- antifluorite dimagnesium silicide, (001) in-plane biaxial strain of +1%: HSE06 computed smallest valence-to-conduction band gap at the same k-point 2.409 eV, strain-induced change in total energy 1.840 meV/atom, mean in-plane stress σ∥ (positive = tensile) 1.378 GPa; vs experiment: unstrained Mg2Si (fluorite, Fm-3m): smallest direct gap = 2.1 eV (Γ15 to Γ1 transition, from optical spectra)
- Pt3SSe5 (P3m1): rev-vdW-DF2 E_form -0.38 eV/atom
- VNb2Mn3 (No. 123): PET-OMat-S (machine-learned potential) lowest optical phonon frequency at Γ (imaginary shown as negative) 98.28 1/cm
- Cd2MnI5Cl (No. 8): rVV10 mean atomic volume 34.1 Å^3/atom
- Zn2GeSiN4 (No. 82): PET-OMat-S (machine-learned potential) compression modulus 174 GPa
- LiSrTlCl6 (No. 149): MACE-MPA-0 (machine-learned potential) mean atomic volume 28.8 Å^3/atom
- RhCoP (No. 129): HSE06 mean atomic volume 11.5 Å^3/atom
- NbV2S6 (No. 148): rVV10+SOC density of states within about 0.2 eV of the Fermi energy 0.603 states/eV per atom, maximum local spin moment 0.797 μB, magnitude of the largest atomic orbital magnetic moment 0.014 μB
- Au2AgZn (No. 123), pressure: 6 GPa: vdW-DF2 density of states within about 0.2 eV of the Fermi energy 0.284 states/eV per atom, mean Fermi velocity ⟨vF⟩ 10.75 10⁵ m/s
- NiWO4 (P2/c): r2SCAN (remark: not the ground state; without LO-TO splitting) highest-frequency Γ mode without LO–TO splitting 876 1/cm; vs experiment: highest zone-centre phonon = 891 cm⁻¹ (wolframite, monoclinic, powder, Raman)
- BiSbTe3 (No. 10), pressure: 1 GPa: PET-OMAD-S+D3(BJ) (machine-learned potential) (remark: without LO-TO splitting) highest-frequency Γ mode without LO–TO splitting 158 1/cm; vs experiment: BiSbTe3 (alloy, R-3m) at ambient pressure: highest zone-centre phonon = 155.5 cm⁻¹ (Raman)
- ZrRhPdAu (No. 47), +0.8% [010] uniaxial strain: HSE06 lowest optical phonon frequency at Γ (imaginary shown as negative) 110.7 1/cm